First-principles data

ordered NiS₀.₅Te₀.₅ (R3m, no. 160), -3.6% biaxial strain parallel to (0001) / PBE+D3(BJ) / density of states within about 0.2 eV of the Fermi level 0.551 states/eV per atom / mean Fermi velocity 5.587 10⁵ m/s / energy relative to the unstrained cell 21.25 meV/atom / mean in-plane stress, positive in tension -5.298 GPa
GeSi₈C₃ (Cm, no. 8), uniaxial strain ∥ [001]: +2% / GGA-PBE / volume 16.5 Å³/atom
Ti₂ZnN₂ (P4mm, no. 99) / revPBE / calculated band gap 0.00 eV
MgZnSn₂O₆ (R3, no. 146) / LAK / calculated smallest direct gap 3.030 eV
vacancy-ordered double perovskite Cs₂SnBr₆ (Fm3̄m, no. 225) / GGA-PBE / volume 39.4 Å³/atom
ordered ZnS₀.₅Se₀.₅ (P3m1, no. 156), uniaxial strain ∥ [112̄0]: -1.5% / GGA-PBEsol / hole mass (harmonic mean over directions) 0.359 m_e / energy relative to the unstrained cell 1.360 meV/atom / uniaxial stress, positive in tension -1.306 GPa
InGaAl2P4 (R3m), +0.75% biaxial strain in the (10-10) plane / GFN1-xTB (tight binding) / energy relative to the unstrained cell 1.035 meV/atom / mean in-plane stress, positive in tension 0.967 GPa
FeIrMn₂ (Fm3̄m, no. 225) / DFT-LDA / density of states within about 0.2 eV of the Fermi level 1.038 states/eV per atom / mean Fermi velocity 2.948 10⁵ m/s / spin polarisation near the Fermi level 69.22 % / largest spin moment on one atom 2.346 μB
zinc-blende ZnO, strained +3.6% in shear between [001] and [110] / DFT-LDA / electron effective mass 0.12 m_e [lab value: unstrained ZnO (P63mc): electron mass 0.3 m_e]
MnHgSSe (P3m1, no. 156) / MACE-MPA-0 (machine-learned potential) / elastic constant C44 9.07 GPa / Poisson's ratio (Hill average) 0.389 / longitudinal speed of sound in a polycrystal 3.175 km/s / transverse speed of sound in a polycrystal 1.352 km/s / elastic Debye temperature 152.2 K
TiMnS₄ (P2₁/c, no. 14) / GGA-PBEsol / density of states within about 0.4 eV of the Fermi level 0.729 states/eV per atom / spin polarisation near the Fermi level -17.51 % / largest spin moment on one atom 1.859 μB
AuMn (Pm3̄m, no. 221) / r2SCAN meta-GGA (remark: not the ground state) / magnetic moment 2.16 μB/atom